Mo1 Si4 W1, (100) film, about 8 Å thick ({001} on the underlying tetragonal axes), with Ge for the outermost Si / RPBE / work function: 4.31 eV
Cu1 Ir1 (space group P-6m2) / PBEsol / lattice constant a: 2.652 Å / lattice constant c: 4.267 Å / density: 16.34 g/cm³ / mean distance to the nearest neighbour: 2.626 Å / shortest distance between two atoms: 2.626 Å
Ag5 Mg2 (space group C2/m) / EAM (force field) / shear modulus (Hill average): 18.86 GPa / Young's modulus (Hill average): 52.50 GPa / Poisson's ratio (Hill average): 0.392 / longitudinal speed of sound in a polycrystal: 3.735 km/s / transverse speed of sound in a polycrystal: 1.575 km/s / elastic Debye temperature: 201.0 K
As1 Ga1 In1 Sb1(11-20) surface (space group R3m), 8.5 Å film / RPBE (remark: doubtful: it includes the strain energy of another functional's geometry) / surface energy: 0.17 J/m2
TaW3Si8 (space group Cmmm), (010) surface, 11.8 Å film / PBEsol / density of states within about 0.2 eV of the Fermi level: 0.436 states/eV per atom
Al2 As1 P1(010) surface (space group Cm), 9.9 Å film / PBE+D3 / electron affinity: 4.43 eV
Mn3 Sn1(0001) surface (space group P63/mmc), 8.5 Å film / LDA / magnetic moment: 1.38 μB/atom
Nb1 Ru2 Ta1(110) surface (space group P4/mmm), 6.5 Å film / PBE / density of states within about 0.2 eV of the Fermi level: 0.917 states/eV per atom
O6 Sr2 Ti1 Zr1 (space group Fm-3m) / rigid-ion Morse (force field) / shear modulus (Hill average): 91.77 GPa / Young's modulus (Hill average): 233.9 GPa / Poisson's ratio (Hill average): 0.275 / longitudinal speed of sound in a polycrystal: 7.550 km/s / transverse speed of sound in a polycrystal: 4.208 km/s / elastic Debye temperature: 591.0 K
Ge2 W1(100) surface (space group I4/mmm), 8.4 Å film / r²SCAN+rVV10 (remark: doubtful: it includes the strain energy of another functional's geometry) / surface energy: 2.30 J/m2
In4Se3S (space group Cm), sheet, 1 layer / PBE+D3 (remark: doubtful) / electron affinity: 4.37 eV
C1 Cs1 N1 S1 (space group Pnma) / r2SCAN / volume: 26.6 Å³/atom [experimental value: volume 26.31 Å³/atom (diffraction)]
Bi2 Ga3 In1 P1 Sb1 (space group Cm) / PET-OMAD-S (machine-learned potential) / volume: 29.0 Å³/atom
C1 Hf4 N1(010) surface (space group Cmmm), 3.8 Å film / r²SCAN+rVV10 / work function: 3.75 eV
Al5 As2 P3 (space group R3m), Sn_As (site 1 of 2), 1 in 8 / LDA (remark: doubtful: the moment doesn't fit the electron count, so bands are partly filled on this k-mesh) / net spin moment of the cell: 0.555 μB / largest spin moment on one atom: 0.234 μB
Cd1 Mg2 O4 Zn1 (space group P3m1), v_Zn^0, 32-atom cell / PBE / mean outward shift of the defect site's first shell of neighbours: 0.195 Å / largest shift of a host atom: 0.228 Å